Simulation summary

Compound  Space group  Case  Theory  Remark  Magnetic moment [μB/atom]  measured
Mn4Ru3Al  Immm  on the lattice of Mn4Fe3Al  GGA-PBEsol  -  0.7  -
ScTi₂AlO₆  R3  -  HSE  -  0.2  -
Co₂Ni₉As  P4/mmm  -2.4% equibiaxial strain in (001)  r²SCAN  -  0.8  -
Sr3PbCu2O6  P1  C2 order  r²SCAN  doubtful  0.0  -
Y₂Co₅P₂  P4/mmm  -  DFT-LDA  -  0.0  -
ScCr₂B₆  P6/mmm  -  r2SCAN+rVV10  -  0.4  -
NbZrVS₆  P3m1  -  DFT-LDA  -  0.1  -
LuCr₂AlO₆  R3  in the ScCr₂AlO₆ lattice  GGA-PBEsol  -  0.6  -
Co₃Sn₂Sb  P4/mmm  -  PBEsol+SOC  -  0.3  -
CrPt₁₂Zn₃  P4/mmm  -  r2SCAN+rVV10  -  0.2  -
NpSb₂  Cmce  -  HSE  -  1.3  -
Li₂InNiF₈  Cmmm  at 6 GPa  r²SCAN  -  0.1  -
HfMo₂TiO₈  P2/m  -  r²SCAN  -  0.3  -
CaTaNbFe₃  I4/mmm  in the CaTaNbRu₃ lattice  r²SCAN  -  0.7  -
Sc₄CoCu₃  P4/mmm  -3.6% equibiaxial strain in (001)  WC  -  0.0  -
Sr₂UCu₂S₅  C2/m  uniaxial [001] strain of +2%  r²SCAN  -  0.2  -
MnSn2  I4/mcm  +1.6% uniaxial strain along [001]  v2-sregTM  -  0.7  -
MgCoFe₂B  P4/mmm  -  MGGAC  -  1.2  -
Fe₆CoPd₂Ni₃  P4mm  -  GGA-PBEsol  -  1.7  -
HoAl2  Fd-3m  +3.6% uniaxial strain along [001]  GGA-PBEsol  not the ground state; doubtful: the cells may differ in a second way, such as a distortion that only some of them made, so their differences needn't come from the stated change  1.2  unstrained HoAl2 (Fd-3m): saturation moment per atom = 3.05 μB (single crystal, 2 K, magnetization)
Fe₂YO  Imma  uniaxial [010] strain of -0.5%  GGA-PBEsol  -  0.2  -
La₂NiSe₄  Fmmm  -  HSE  -  0.0  -
Sr₂NiTeO₆  Immm  collinear up-up-down state  PBEsol+U  -  0.1  -
FeIr4Ni4  I4/mmm  on the lattice of FeCo4Ni4  GGA-PBEsol  -  0.3  -